First-principles data

We ran WC on FeCoMnNi [Pmmm, orthorhombic] and found that its magnetic moment is 1.01 μB/atom. Experiment gives FeCoMnNi (fcc, Fm-3m) a saturation moment per atom of 0.19 μB (as-cast, not at 0 K).
When SnWO5 [Pc] is calculated with PET-MAD-S 1.6 (machine-learned potential), the bulk modulus is 93 GPa.
We ran LDA on Al3P2As [P3m1] (+2.25% shear strain between [1-100] and [11-20]) and found that its calculated smallest direct gap is 2.295 eV.
When Heusler ZrCu2Al is calculated with LDA (remark: doubtful: it includes the strain energy of another functional's geometry), the formation energy is -0.36 eV/atom.
We ran PET-OMAD-S (machine-learned potential) on Ag3Hg3Sn2 [Pmm2] and found that its formation energy is 0.03 eV/atom.
We ran LDA on CoCl2 [C2/m] (on the lattice of MnCl2) and found that its largest spin moment on one atom is 2.304 μB. In experiments on unstrained CoCl2 (rhombohedral, R-3m), the ordered moment is 3.1 μB (for Co, neutron diffraction).
We ran PBEsol+D3(BJ) on In3GaP4 [R3m, rhombohedral] (-0.8% (0001) biaxial strain) and found that its calculated band gap is 0.69 eV. When In0.75Ga0.25P (P63mc) is measured, the band gap is 1.6 eV (nanostructure, 10 K, photoluminescence assigned to band-to-band emission).
When Zn3SSeTe [P3m1, trigonal] (-1.5% (0001) biaxial strain) is calculated with r2SCAN, the calculated smallest direct gap is 0.848 eV.
We ran PBE+D3(BJ) on BaZnF4 [R-3m, rhombohedral] (under an applied pressure of 10 GPa) and found that its volume is 13.8 Å³/atom. Experiment gives BaZnF4 (Cmc21) at ambient pressure a volume of 14.79 Å³/atom (50 K, diffraction).
We ran PBEsol on ScTlS2 [P63/mmc, hexagonal] (-1% (10-10) biaxial strain) and found that its static dielectric constant is 26.2.
We ran PET-OMat-S (machine-learned potential) on Mn2HgCd [Fm-3m, cubic] (+1.2% axial strain in the [111] direction) and found that its energy relative to the unstrained cell is 1.011 meV/atom and its uniaxial stress, positive in tension is 1.468 GPa.
When GeSiO4 [Ima2, orthorhombic] (under an applied pressure of 1.5 GPa) is calculated with HSE06@PBE, the calculated band gap is 5.88 eV.
We ran r2SCAN on Pt2Sn3 [P63/mmc] and found that its density of states within about 0.2 eV of the Fermi level is 0.296 states/eV per atom.
When Sc3B5N8 [Imm2, orthorhombic] is calculated with PET-OMat-S (machine-learned potential) (remark: doubtful: it includes the strain energy of another functional's geometry), the formation energy is -0.64 eV/atom.
We ran HSEsol on a 2D sheet of SnGeSe4 (in-plane strain: -2.4%, biaxial) (remark: doubtful: the step to a band edge, which was taken from another method's bands, may not hold here) and found that its calculated smallest direct gap is 0.791 eV.
We ran r2SCAN on rutile WO2 [P42/mnm, tetragonal] and found that its elastic constant C33 is 547.1 GPa, its elastic constant C44 is 161.4 GPa and its Poisson's ratio (Hill average) is 0.280.
We ran RPBE on Ag5CuSn2 [Pm, monoclinic] (under uniaxial strain of +1% in the [001] direction, other dimensions fixed) and found that its calculated band gap is 0.00 eV.
When a sheet of HgSnS2 is calculated with PBE, the formation energy is -0.17 eV/atom.
We ran HSEsol on cubic PbTiO3 [Pm-3m, cubic] (under an applied pressure of 8 GPa) and found that its calculated band gap is 2.65 eV.
We ran PBE on Zr2CN [R-3m, rhombohedral] (+0.75% (0001) biaxial strain) and found that its density of states within about 0.2 eV of the Fermi level is 0.254 states/eV per atom and its mean Fermi velocity is 8.106 10⁵ m/s.
We ran PW91 on HfTiO4 [Pc, monoclinic] and found that its formation energy is -3.39 eV/atom. Experiment gives HfTiO4 (orthorhombic alpha-PbO2 type, disordered, Pbcn) a formation enthalpy of -2034 kJ/mol (powder, 298 K, oxide-melt solution calorimetry with tabulated oxide enthalpies).
When Al7As4Sb3 [R3m] is calculated with LDA, the volume is 24.9 Å³/atom.
We ran GW (G₀W₀@PBE) on Pb2SeTe [R-3m, rhombohedral] and found that its calculated smallest direct gap is 0.860 eV. As measured, PbSe0.5Te0.5 (alloy, Fm-3m) has a band gap of 0.3 eV (300 K, optical gap).
We ran WC on a 2D sheet of NbSe2 (uniaxially strained by +3% along a shortest lattice vector) and found that its density of states within about 0.2 eV of the Fermi level is 0.685 states/eV per atom.